Task: estimate the HSE06@PBE result for a 2D sheet of WSe2.
Answer: calculated band-gap energy 2.2 eV

Q: What does LDA (VWN) give for a 2D sheet of WSSe (bilayer, 180° twist, Se above a hollow site)?
A: The calculated band-gap energy is 1.0 eV.

Q: What does DFT (PBE) give for MgCd2ZnTe4 (space group Cm)?
A: The calculated band-gap energy is 1.0 eV.

Task: estimate the HSE06@PBE result for a 2D sheet of GaTe (2L, parallel, top-layer Te over bottom-layer Ga).
Answer: calculated band-gap energy 1.4 eV

Task: estimate the rVV10 result for orthorhombic Ge2SSe (space group #26).
Answer: calculated band-gap energy 1.1 eV
Measurements on Ge2SSe (alloy, Pnma) find a band gap of 1.38 eV (polarised absorption and photoreflectance).

Task: estimate the AM05 result for Pd.
Answer: calculated band-gap energy 0.0 eV
When Pd (Fm-3m) is measured, the band gap is 0 eV (a metal, no gap).

Task: estimate the r2SCAN+D3(BJ) result for a 2D sheet of InTe (bilayer, 0° twist, Te at the hollow site).
Answer: calculated band-gap energy 1.4 eV

Q: What does rev-vdW-DF2 give for monoclinic Ge4SSe2Te (space group #6)?
A: The calculated band-gap energy is 0.6 eV.

Q: What does DFT-LDA give for a 2D sheet of WS2 (parallel-stacked bilayer, S on top of S)?
A: The calculated band-gap energy is 1.7 eV.

Q: What does DFT-LDA give for a 2D sheet of Pt2SeTe (two monolayers stacked with a 180° twist, selenium above tellurium)?
A: The calculated band-gap energy is 0.0 eV.

Task: estimate the B3LYP result for CuAu-ordered Ga2SbAs (space group P-4m2) (1 + 1 superlattice) (remark: doubtful: the run may have ended in a false, metastable or unconverged electronic or spin state).
Answer: calculated band-gap energy 0.0 eV
Measurements on GaAs0.5Sb0.5 (alloy, F-43m) find a band gap of 0.81 eV.

Q: What does HSE06@PBE give for orthorhombic CdZnSeS (space group #25) (3/3 SL)?
A: The calculated band-gap energy is 1.8 eV.
Experimentally, Cd0.5Zn0.5S0.5Se0.5 (wurtzite, P63mc) has a band gap of 2.43 eV (film, 300 K, optical transmission).

Task: estimate the PBE0@PBE result for a 2D sheet of SnBiSbS4 (2L, parallel, top-layer S over bottom-layer Sb).
Answer: calculated band-gap energy 1.5 eV

Task: estimate the PBE+D3(BJ) result for trigonal Pt2SeSTe2 (space group #156) (1/1 SL).
Answer: calculated band-gap energy 0.0 eV

Q: What does HSE06@PBE give for a sheet of MoTe2 (two layers, turned 180°, Te over Te) (remark: doubtful: the step to a band edge, which was taken from another method's bands, may not hold here)?
A: The calculated band-gap energy is 1.5 eV.

Q: What does PBEsol+D3 give for orthorhombic InAl3As2P2 (space group #38) (1/1 SL)?
A: The calculated band-gap energy is 1.2 eV.